Simulation summary

| formula | space group | system | method | remark | result | measured |
|---|---|---|---|---|---|---|
| Ti3BO | Pmn21 | - | DFT (PBEsol) | - | calculated E_g 0.00 eV | - |
| eta-AlF3 | - | - | an optimally tuned hybrid | - | calculated E_g 14.71 eV | AlF3 (R-3c): band gap = 11.0 eV (approximate value) |
| Na3Sn2GeP3 | P31m, No. 157 | - | r2SCAN+rVV10 | - | incompressibility 38 GPa | - |
| RhTi3Se6 | R-3, No. 148 | (11-23) slab | DFT (r2SCAN) | on (11−23), next to Rh and Se | kinetic barrier to dissociation of surface-bound H2 with the r2SCAN meta-GGA 0.39 eV | - |
| HfTa7Pt8Ga8 | F-43m, No. 216 | - | DFT (r2SCAN) | - | shear modulus 58 GPa; modulus of elasticity 157 GPa | - |
| Ba2NiHfO6 | P-3m1, No. 164 | - | r2SCAN+U | - | density 6.67 g cm⁻³; energy relative to competing phases 168 meV per atom | - |
| Rb3GdMgHfO6 | C2, No. 5 | (001) slab | DFT (r2SCAN) | - | surface energy per unit area 0.50 J/m² | - |
| Pb3Hf2O10 | Pca21 | - | DFT (r2SCAN) | - | formation energy from the elements -2.08 eV/atom | - |
| Na3LiBe4Sb4 | P-3m1 | - | HSE06+D3 | - | magnetization M 0.00 μB/atom | - |
| Lu3Al5O12 | Ia-3d | neutral O vacancy, O-rich | DFT (r2SCAN) | - | formation enthalpy 6.92 eV | - |
| Ca2GaNbO6 | P2_1/c, No. 14 | - | hybrid DFT (HSE06) | - | calculated E_g 5.36 eV | - |
| SrBiTiO3F3 | Pc | - | QSGW with the vertex | - | QP energy gap at the vertex-corrected QSGW level 5.82 eV; E_g^dir (QSGW + vertex) 5.83 eV | - |
| Li2BaMg6Ti6O20 | R-3 | neutral O vacancy | r2SCAN+U | - | M_tot(with vacancy) − M_tot(pristine) 0.00 μB | - |
| Ag14Co17Mn4O42 | P3, No. 143 | - | r2SCAN+U+rVV10 | - | density 6.87 g cm⁻³; energy relative to competing phases 78 meV per atom | - |
| MoHg7As7P6 | R3, No. 146 | - | DFT (r2SCAN) | - | magnetization M 0.00 μB/atom | - |
| CoNiZnGa5 | Pmn2_1, No. 31 | (100) slab, spin polarization neglected | r2SCAN+rVV10 | - | electron work function 4.28 eV | - |
| ordered Sn0.1Ge0.9 | I-4, No. 82 | - | DFT (r2SCAN) | - | density 5.36 g cm⁻³; energy relative to competing phases 17 meV per atom; cohesive energy per atom 3.80 eV/atom | - |
| Ti4Ta2Ga3C4 | P-6m2, No. 187 | - | DFT (r2SCAN) | - | density 7.75 g cm⁻³; energy relative to competing phases 16 meV per atom; cohesive energy per atom 6.46 eV/atom; electronic DOS g(E_F) 0.41 per eV per atom | - |
| Al3O3(BO3) | Pm, No. 6 | - | DFT (r2SCAN) | - | formation energy from the elements -3.09 eV/atom | - |
| Ni13Fe2O16 | C2/m | - | hybrid DFT (HSE06) | - | formation energy from the elements -1.50 eV/atom | - |
| Ba4Ca8H21F3 | P321 | (10-10) surface | DFT (r2SCAN) | - | ionization potential (IP) 5.11 eV | - |
| Si5O(AsO4)6 | R-3 | - | hybrid DFT (HSE06) | - | calculated E_g 5.81 eV | - |
| ordered Mg0.75Cd0.25S | I4/mmm, No. 139 | - | r2SCAN+rVV10 | - | density 3.58 g cm⁻³; energy relative to competing phases 31 meV per atom; cohesive energy per atom 3.82 eV/atom | - |
| ordered RuGe0.5Si0.5 | P2_1, No. 4 | - | DFT (r2SCAN) | - | formation energy from the elements -0.45 eV/atom | - |
| BaZr4N6 | P2/c | interstitial He | revTPSS | - | change in total cell magnetisation on addition of one helium atom 0.00 μB | - |
| Cs2ZrSnTe4 | Pbcm, No. 57 | - | DD-r2SCANH with spin-orbit coupling | - | lowest direct band-to-band transition energy minus band gap in DD-r2SCANH 0.05 eV | - |
| Al3PSe3 | Pmm2 | - | HSE06 with spin-orbit coupling where it matters, at 300 K | - | valence-band DOS effective mass m_d* from HSE06 2.02 m0 | - |
| PaTc3B2 | P6/mmm, No. 191 | (11-21) slab | DFT (r2SCAN) | - | surface energy per unit area 2.16 J/m² | - |
| Li2ZnSiSe4 | Pmn21 | (010) surface, against: water | band alignment (HSE06, as a correction to r2SCAN+rVV10) | - | height of the HSE06 conduction band edge above the water reduction level at pH 7 1.16 eV; HSE06 driving force for water oxidation at pH 7 0.64 eV; lower of the HER and OER driving forces at pH 7 for the most stable facet (HSE06) 0.64 eV | - |
| PdGa5Al3O14 | R3, No. 146 | - | DFT (r2SCAN) | - | shear modulus 100 GPa; modulus of elasticity 252 GPa | - |
| BiSe | Cmcm, No. 63 | - | r2SCAN+rVV10 | - | average volume per atom 27.1 Å^3/atom | BiSe (Fm-3m): volume = 26.87 Å³/atom (diffraction) |
| BaLaTe2 | R-3m, No. 166 | (10-14) slab | r2SCAN+rVV10 | - | surface energy per unit area 0.50 J/m² | - |